[DFT-PBE] orthorhombic ScNbSi4(010) surface (space group Amm2), 7.3 Å thick: vacuum work function = 4.47 eV
[DFT-PBEsol] CoCuAl2 (space group P4/mmm), (110) surface, 6.0 Å film: vacuum work function = 4.79 eV
[DFT-PBEsol] hexagonal HfTi2(11-20) surface (space group P-6m2), 11.6 Å thick: vacuum work function = 4.41 eV
[vdW-DF2] monoclinic ordered Sn0.5Ge0.5Bi2Te4 (space group Cm), nanosheet, 2L (remark: doubtful): vacuum work function = 5.33 eV
[r2SCAN+D3(BJ)] 2H-NbSe2 (space group P63/mmc), sheet, 1 layer: vacuum work function = 5.70 eV; vs measured: NbSe2 (P63/mmc): work function 5.9 eV
[DFT (LDA)] bcc indium(110) surface, 15.8 Å thick: vacuum work function = 4.28 eV; vs measured: In (I4/mmm): work function 4.2 eV
[DFT-PBEsol] monoclinic BaSb2(010) surface (space group C2/m), 5.1 Å thick: vacuum work function = 3.94 eV
[DFT-PBEsol] Zr2Ga (space group I4/mcm), (100) surface, 6.6 Å film: vacuum work function = 3.33 eV
[DFT (LDA)] rutile VO2 (space group P42/mnm), (100) surface, 6.9 Å film (remark: doubtful): vacuum work function = 5.95 eV; vs measured: VO2 (P21/c): work function 4.81 eV
[DFT-PBEsol] tetragonal CoPtNi(100) surface (space group P4/nmm), 5.3 Å thick: vacuum work function = 5.22 eV
[DFT-r2SCAN] orthorhombic W2Mo(010) surface (space group Cmmm), 9.5 Å thick: vacuum work function = 3.97 eV
[DFT-PBEsol] L10 PdAu(110) surface, 10.0 Å thick: vacuum work function = 5.46 eV